DFT results

Lu2Ni2Pb [Cmmm] | r2SCAN meta-GGA | cell volume per atom 19.6 A^3/atom
F7 K1 W1 [Cmcm] | HSE06 hybrid DFT | computed bandgap energy 6.15 eV
half-Heusler TaIrSn | PBE0 | computed bandgap energy 2.26 eV [experiment: optical gap = 2.4 eV (diffuse reflectance)]
La1 O4 Sr1 V1 [I4mm] | r2SCAN+U | cell volume per atom 13.5 A^3/atom
Br5 Co1 Cs3 [I4/mcm] | DFT (PBE) | net spin moment 0.00 Bohr magnetons per atom
As3 Cs1 Fe4 P1 [Amm2] | r2SCAN meta-GGA | enthalpy of formation -0.25 eV per atom
B1 Li1 O4 Si1 [P3$_1$21] | r2SCAN meta-GGA | enthalpy of formation -2.72 eV per atom
Li$_2$(HF)$_2$(HF$_2$)$_2$·H$_2$O [C2] | r2SCAN+rVV10 | net spin moment 0.00 Bohr magnetons per atom
Br2 In1 Rb1 [R$\bar{3}$m] | r2SCAN+rVV10 | cell volume per atom 37.9 A^3/atom
C7 F2 Ta7 Ti4 [P3m1] | r2SCAN meta-GGA | cell volume per atom 12.2 A^3/atom
magnesiochromite (magnesium chromite) | r2SCAN+U, at 300 K with vibrations | V(300 K) from r2SCAN+U including phonons 10.48 A^3/atom [experiment: volume = 10.33 Å³/atom (diffraction)]
Fe1 Ni1 Sb2 Ti2 [P$\bar{4}$m2] | HSE06 hybrid DFT | computed minimum direct energy gap 1.19 eV
Na-ordered gamma-NaCo2O4 | r2SCAN+rVV10 | shear modulus G 53 GPa | modulus of elasticity 136 GPa
Al2 Be1 S4 [Pnma] | DD-RSH-CAM | computed DD-RSH-CAM minimum direct gap minus fundamental gap 0.00 eV
Nb2NiIr5 [P4/mmm] | r2SCAN meta-GGA | volumetric mass density 17.35 g/cm³ | cohesive energy of the solid 7.24 eV per atom | electronic density of states at the Fermi level N(E$_F$) 0.41 per eV per atom
Li2CrF6 [P42/mnm] | PBE0 | DFT-PBE0 energy gap E$_g$ 3.88 eV
As2 Be2 Sr1 [P$\bar{3}$m1], no spin | r2SCAN meta-GGA | shear modulus G 49 GPa | modulus of elasticity 119 GPa
KMn5O10 [P21/c] | r2SCAN+U | cell volume per atom 14.8 A^3/atom
K$_2$Ti$_2$O$_5$ (potassium dititanate) [C2/m] | r2SCAN+U | computed bandgap energy 4.01 eV
K2Mn3F12 [R-3m], double counting: following, kelvin: 600 | PBEsol+DMFT at 600 K, paramagnetic | maximum single-axis long-lived local moment of the paramagnetic phase from DMFT 4.9 μB | largest single-axis instantaneous local moment from dynamical mean-field theory 4.87 μB
Ba1 Bi3 Sr1 [Pnna] | r2SCAN+rVV10 | volumetric mass density 7.70 g/cm³ | decomposition energy (negative if stable) 7 meV/atom | cohesive energy of the solid 3.26 eV per atom | electronic density of states at the Fermi level N(E$_F$) 0.27 per eV per atom
Fe1 Li2 O2 [R$\bar{3}$m] | r2SCAN meta-GGA | volumetric mass density 3.13 g/cm³ | cohesive energy of the solid 4.35 eV per atom | electronic density of states at the Fermi level N(E$_F$) 0.22 per eV per atom
Na$_2$SO$_4$ (sodium sulphate) [Fd$\bar{3}$m] | HSE06 hybrid DFT | computed bandgap energy 6.68 eV
B3 Gd1 Ir5 [Pm] | r2SCAN meta-GGA | net spin moment 0.00 Bohr magnetons per atom